Within SCAN+rVV10, monoclinic Al2Mn5 (C2/m) (pressure: 6 GPa) is found to have a mean density of states in a window of roughly ±0.2 eV centred on EF of 0.805 states/eV per atom.

layered perovskite VSr2O4 ((100) biaxial strain, ε∥ = +2.4%, ε⊥ = 0) was studied in r2SCAN+D3(BJ)-ATM, where its mean density of states in a window of roughly ±0.2 eV centred on EF equals 0.298 states/eV per atom, its spin polarization near the Fermi level equals 98.87 %, its maximum local spin moment equals 0.867 μB, its E(ε) − E(0) equals 15.13 meV atom⁻¹ and its average in-plane stress (σxx + σyy)/2 (tensile > 0) equals 7.201 GPa.

Within DFT (PBEsol), L10 FePt (P4/mmm) is found to have a mean density of states in a window of roughly ±0.2 eV centred on EF of 0.638 states/eV per atom, an average band velocity magnitude at EF of 5.187 10⁵ m/s, a spin polarization near the Fermi level of -34.65 % and a maximum local spin moment of 2.890 μB. When it is measured, the ordered moment is 2.8 μB (for Fe, by neutron diffraction, on a bulk sample).

Within WC, SrCu2 (Fd-3m) is found to have a mean density of states in a window of roughly ±0.2 eV centred on EF of 0.679 states/eV per atom.

Within r2SCAN+SOC, rhombohedral GaNb2TiC3 (R3m) is found to have a mean density of states in a window of roughly ±0.2 eV centred on EF of 0.643 states/eV per atom.

trigonal In3Ni2 (P-3m1) (under biaxial strain of +2% in the (11-20) plane) was studied in WC, where its mean density of states in a window of roughly ±0.2 eV centred on EF equals 0.339 states/eV per atom.

cubic VZr2Ti (F-43m) (keeping the TiNb2V lattice) was studied in OFR2, where its mean density of states in a window of roughly ±0.2 eV centred on EF equals 1.700 states/eV per atom and its average band velocity magnitude at EF equals 3.309 10⁵ m/s.

HgSnSe (Cmme) (+2% biaxial strain in the (001) plane) was studied in LDA (VWN), where its mean density of states in a window of roughly ±0.2 eV centred on EF equals 0.125 states/eV per atom.

Within DFT (PBEsol), orthorhombic Al5Ge (Cmmm) is found to have a mean density of states in a window of roughly ±0.2 eV centred on EF of 0.410 states/eV per atom, a ħω_p (directional average) of 11.05 eV and a product of resistivity and electron mean free path, averaged over directions of 5.702 10⁻¹⁶ Ω m².

Within rev-vdW-DF2, hexagonal TiHfOS (P6_3mc) is found to have a mean density of states in a window of roughly ±0.2 eV centred on EF of 0.465 states/eV per atom.

Within DFT (PBEsol), tetragonal GaPdPt2 (P4/mmm) is found to have a mean density of states in a window of roughly ±0.2 eV centred on EF of 0.506 states/eV per atom, an average band velocity magnitude at EF of 6.415 10⁵ m/s, a G_VRH of 61.86 GPa, a polycrystalline Young's modulus (Hill) of 169.9 GPa, a c11 of 326.7 GPa and a c12 of 140.9 GPa.

Within r2SCAN+SOC, cubic CuAuMg2 (Fm-3m) is found to have a mean density of states in a window of roughly ±0.2 eV centred on EF of 0.265 states/eV per atom and an average band velocity magnitude at EF of 12.18 10⁵ m/s.

Within HSE06 hybrid DFT, NbTi2C2N (P3m1) (on the lattice of HfTi2C2N) is found to have a mean density of states in a window of roughly ±0.2 eV centred on EF of 0.255 states/eV per atom.

BaZnIn2Ge (Imm2) was studied in DFT (PBEsol), where its mean density of states in a window of roughly ±0.2 eV centred on EF equals 0.296 states/eV per atom, its ħω_p (directional average) equals 3.466 eV and its product of resistivity and electron mean free path, averaged over directions equals 29.64 10⁻¹⁶ Ω m².

RhMn (Pm-3m) (on the lattice of RhGa) was studied in r2SCAN meta-GGA, where its mean density of states in a window of roughly ±0.2 eV centred on EF equals 0.768 states/eV per atom, its average band velocity magnitude at EF equals 4.213 10⁵ m/s, its spin polarization near the Fermi level equals 72.03 % and its maximum local spin moment equals 3.725 μB. When unstrained RhMn (tetragonal CuAu (L1_0) type, P4/mmm) is measured, the ordered moment is 2.3 μB (for Mn, 77 K, neutron diffraction).

orthorhombic RuIrMoW (Pmmm) was studied in DFT-LDA, where its mean density of states in a window of roughly ±0.2 eV centred on EF equals 0.755 states/eV per atom and its average band velocity magnitude at EF equals 6.280 10⁵ m/s.